magnetite (ferrosoferric oxide) (space group #227) / RPBE / bulk modulus 156 GPa [experiment: bulk modulus 198 GPa (spinel, 300 K, powder XRD equation of state)]